DFT results

- NiCO3 (R-3c): r2SCAN+U spin magnetic moment μS on the nickel atom 1.72 Bohr magnetons [experiment: ordered moment 1.9 μB (for Ni, at 4.5 K, by neutron diffraction, on a powder)]
- hexagonal Ni2Mo3O8 (P63mc): rev-vdW-DF2 spin magnetic moment μS on the nickel atom 1.45 Bohr magnetons [experiment: ordered moment 1.47 μB (hexagonal, polar honeycomb M2Mo3O8 type, single crystal, for Ni, 2 K, single-crystal neutron diffraction)]
- NiSO4 (Cmcm): GGA-PBE spin magnetic moment μS on the nickel atom 1.58 Bohr magnetons [experiment: ordered moment 2.1 μB (CrVO4 type, for Ni, neutron diffraction)]
- Ni: revPBE+D3 spin magnetic moment μS on the nickel atom 0.68 Bohr magnetons [experiment: ordered moment 0.6 μB (fcc, for Ni, 0 K, neutron diffraction)]
- millerite (NiS) (R3m): BLYP spin magnetic moment μS on the nickel atom 0.00 Bohr magnetons [experiment: NiS (P63/mmc): ordered moment 1.45 μB (powder, for Ni, 4.2 K, neutron diffraction)]
- Heusler Ni2TiIn: B3LYP spin magnetic moment μS on the nickel atom 0.14 Bohr magnetons, spin magnetic moment μS on the titanium atom 0.31 Bohr magnetons
- NiCr2O4 (Fd-3m): HSEsol spin magnetic moment μS on the nickel atom 1.66 Bohr magnetons, spin magnetic moment μS on the chromium atom 2.41 Bohr magnetons [experiment: NiCr2O4 (Fddd): ordered moment 1.83 μB (for Ni, 2 K, neutron powder diffraction), ordered moment 1.49 μB (for Cr, 2 K, neutron powder diffraction)]
- orthorhombic Ni3V2O8 (Cmce): LDA spin magnetic moment μS on the nickel atom 1.33 Bohr magnetons [experiment: ordered moment 2.28 μB (single crystal, for Ni, 0.1 K, single-crystal neutron diffraction)]
- C16 Zr2Ni: rev-vdW-DF2 spin magnetic moment μS on the nickel atom 0.00 Bohr magnetons
- inverse spinel NiFe2O4 (Imma): revPBE spin magnetic moment μS on the nickel atom 1.42 Bohr magnetons, spin magnetic moment μS on the iron atom 3.60 Bohr magnetons [experiment: NiFe2O4 (Fd-3m): ordered moment 4.73 μB (for Fe, octahedral site, neutron diffraction); NiFe2O4 (inverse spinel, Fd-3m): ordered moment 2.22 μB (for Ni, neutron diffraction)]
- monoclinic TaNi3 (P21/m): r2SCANh spin magnetic moment μS on the nickel atom 0.00 Bohr magnetons
- CaCu5-type LaNi5 (P6/mmm): HSE06+D3 spin magnetic moment μS on the nickel atom 0.70 Bohr magnetons
- Ni3S2 (R32): MS2 spin magnetic moment μS on the nickel atom 0.39 Bohr magnetons
- perovskite KNiF3 (Pm-3m): optB88-vdW spin magnetic moment μS on the nickel atom 1.54 Bohr magnetons [experiment: ordered moment 1.9 μB (perovskite, for Ni, neutron diffraction)]
- Heusler Ni2TiGa: rVV10 spin magnetic moment μS on the nickel atom 0.00 Bohr magnetons, spin magnetic moment μS on the titanium atom 0.00 Bohr magnetons
- hexagonal PrNi5 (P6/mmm): r2SCANh (remark: 4f moments left out) spin magnetic moment μS on the nickel atom 0.65 Bohr magnetons